Calculations on ordered GeS₀.₂₅Se₀.₂₅Te₀.₅ in #6 (-1.5% isotropic strain within the (010) plane) with AM05 yield a strain energy Es of 2.990 meV atom⁻¹ and an average in-plane stress (σxx + σyy)/2 (tensile > 0) of -1.360 GPa.
Calculations on ordered CdW₀.₅Mo₀.₅O₄ in #3 (uniaxial strain ε = +1.2% along [001]) with DFT-PBEsol (remark: doubtful: the k-points may have missed a band edge, or a crossing of bands) yield an average electron effective mass of 1.60 m₀.
With DFT-PBE, we obtain for Au₂CdGeSe₄ in #121 an average volume per atom of 27 A^3/atom.
Calculations on cubic perovskite strontium cobaltate in #221 with DFT-PBEsol yield a lattice constant a of 3.781 Å, a volumetric mass density of 5.977 g cm⁻³, a nearest-neighbor distance averaged over all atoms of 2.047 Å, a shortest Sr–X distance (X in the first shell) of 2.674 Å and a maximum distance from Sr to its first-shell neighbors of 2.674 Å. Experimentally, SrCoO3 (Pm-3m) has a = 3.855 Å (cubic perovskite) and a density of 5.605 g/cm³ (perovskite, from unit-cell volume).
With DFT-PBEsol, we obtain for ordered Ge₂.₅Si₀.₅N₄ in #166 a ΔEf of -0.3 eV atom⁻¹.
Calculations on titanium(IV) oxide in #227 with DFT-PBE yield an average volume per atom of 25 A^3/atom. When TiO2 (P42/mnm) is measured, the volume is 10.40 Å³/atom (diffraction).
Calculations on NaAl₂As₂ in #166 with optB88-vdW yield a density of states N(E) averaged over approximately EF ± 0.2 eV of 0.196 states/eV per atom.
Calculations on HfPtSi2 in Pmmm with DFT-PBEsol yield a lowest zone-center optical phonon frequency (negative if imaginary) of 18.49 cm-1.
With DFT-r2SCAN, we obtain for double perovskite strontium magnesium tungstate in #87 a theoretical minimum direct band gap of 3.340 eV. In experiments on it, the optical gap is 3.6 eV (onset of absorption, approximate).
With DFT-PBE, we obtain for 51R-carborundum in #160 an average electron effective mass of 0.49 m₀. Experimentally, SiC (phase not stated) has an electron mass of 0.6 m_e (mean value).
With PET-OMat-S (machine-learned potential), we obtain for WMoO6 in Cmmm a lowest zone-center optical phonon frequency (negative if imaginary) of -285.8 cm-1.
With HSE06@PBE, we obtain for ordered Ge₁.₅Si₁.₅N₄ in #9 ((001)-plane biaxial strain: +3%, cell clamped out of plane) a theoretical minimum direct band gap of 3.994 eV.
With CHGNet 0.3.0 (machine-learned potential), we obtain for Mg3SeTe2 in Imm2 (+0.75% biaxial strain in the (010) plane) (remark: without LO-TO splitting) a highest optical phonon frequency at Γ of 238 cm-1.
Calculations on Al2SeS in R3m with PBE+D3(BJ) yield an average volume per atom of 23 A^3/atom.
With DFT (LDA), we obtain for Ni3Cu3Al2 in Pmm2 a density of states N(E) averaged over approximately EF ± 0.2 eV of 0.469 states/eV per atom.
With PBE+D3(BJ), we obtain for BeBrCl in #55 (uniaxial ε_[001] = -3%, ε⊥ = 0) (remark: without LO-TO splitting) a highest optical phonon frequency at Γ of 667 cm-1.